Ag1 Na1 Nb2 O6 [R3] by WC (remark: doubtful: it includes the strain energy of another functional's geometry) → heat of formation -2.2 eV atom⁻¹
Ga1 O3 Sc1 [R32] by SevenNet-l3i5 (machine-learned potential) → bulk modulus B 181 GPa
N4 O6 Ti5 Zr1 [Cm], -1% biaxial strain in the (001) plane by PBE → calculated E_g 1.7 eV
Ba1 I1 N1 Sr1 [R3m] by PBE (remark: doubtful) → hole conductivity effective mass (directional harmonic mean) 6.550 m_0
Cu1 O6 Sn5 [Cm] by MACE-MPA-0 (machine-learned potential) → lowest zone-center optical phonon frequency (negative if imaginary) 38.22 1/cm
SnWO5 [I4mm] by LDA (remark: doubtful) → hole conductivity effective mass (directional harmonic mean) 1.566 m_0
PdAuSn2 [P-3m1], +2% uniaxial strain along [0001] by PBEsol → average transverse strain -0.699 %
H4MnO2BrCl [Cm], +1.5% uniaxial strain along [010], other dimensions held by HSE06 → maximum local spin moment 4.601 Bohr magnetons
cotunnite HfO2 [Pnma], +1% biaxial strain in the (010) plane by LDA → energy difference ΔE with respect to the unstrained lattice 3.117 meV per atom, average of the two in-plane principal stresses (tension taken as positive) 5.244 GPa
Mg3 Mn18 Sn7 [R3] by PBE → atomic volume 16 A^3/atom
LiNO3 [R-3c] by PBE+D3(BJ) → calculated E_g 3.1 eV
Al1 B3 N4 [R3m], at 0.5 GPa by rVV10 → lattice parameter along the a axis 2.652 Å, lattice constant c 38.43 Å, mass per unit volume 2.457 g/cc, average nearest-neighbor distance 1.564 Å, d_min(B–first shell) 1.532 Å, first-shell B bond distance (max.) 1.532 Å
Fe1 Mn1 Ni1 [P3m1], -1.5% uniaxial strain along [0001] by PBEsol → calculated E_g 0.0 eV
Al7 Ba1 Ge1 Sr1 [P4mm] by PBE → atomic volume 23 A^3/atom
Ca1 O2 Ru1 Se1 [P4/mmm], at 10 GPa by PET-OMat-S (machine-learned potential) → atomic volume 15 A^3/atom
La1 Na1 O6 Zr2 [I-42m] by HSE06@PBE → calculated minimum vertical band gap 5.709 eV
Hf3 Mo3 Sn2 [R32], +2.4% biaxial strain in the (11-20) plane by SevenNet-l3i5 (machine-learned potential) → atomic volume 19 A^3/atom
Mn1 Ni1 Sb1 [I-4m2] by SCAN (remark: not the ground state; doubtful: it includes the strain energy of another functional's geometry) → heat of formation -0.3 eV atom⁻¹
O8 Si3 Ti1 [C2/m], on the lattice of GeSi3O8 by revTPSS → hole conductivity effective mass (directional harmonic mean) 1.390 m_0
MgHg4S5 [I-4], -3% uniaxial strain along [110] by r2SCAN → atomic volume 25 A^3/atom
2H-AgGaO2 [P63/mmc], -3.6% biaxial strain in the (0001) plane by PET-MAD-S 1.6+D3(BJ) (machine-learned potential) → atomic volume 11 A^3/atom [measured: unstrained AgGaO2 (Pna21): volume = 13.59 Å³/atom (293 K, diffraction)]
WMoS4 [P-6m2] by MS2 (remark: doubtful: it includes the strain energy of another functional's geometry) → heat of formation -0.9 eV atom⁻¹
1T-HfS2, +1% biaxial strain in the (0001) plane by LDA → atomic volume 21 A^3/atom
Ba2RuNbO6 [P4/mmm], +3% uniaxial strain along [110], other dimensions held by WC → calculated E_g 0.0 eV
C1 N1 Ta1 Ti1 [P3m1] by PET-OMat-S (machine-learned potential) → atomic volume 11 A^3/atom
Br6 Cs5 Rb1 [P2/m] by WC → atomic volume 37 A^3/atom
Ti2VCN2 [P3m1] by PBE → heat of formation -1.3 eV atom⁻¹
As1 Ge1 I2 K1 [P-6m2], at 1.5 GPa by PBE → lattice parameter along the a axis 4.478 Å, lattice constant c 10.17 Å, mass per unit volume 4.140 g/cc, average nearest-neighbor distance 2.877 Å, average distance from the I site to its first coordination shell 2.923 Å
rock salt BaS by vdW-DF-cx → calculated E_g 2.2 eV [measured: band gap = 3.8 eV (rock salt)]
dhcp Al, started as P63/mmc by LDA → θ_D from the mean sound velocity 435.9 K [measured: Al (Fm-3m): Debye temperature = 420 K (approximate value)]
Ge1 P4 Si2 Zn1 [I-4] by PBE → lattice parameter along the a axis 5.683 Å, lattice constant c 9.971 Å, mass per unit volume 3.280 g/cc, average nearest-neighbor distance 2.311 Å
2H-CuAlO2 [P63/mmc] by GW (G0W0@PBEsol) → calculated minimum vertical band gap 3.092 eV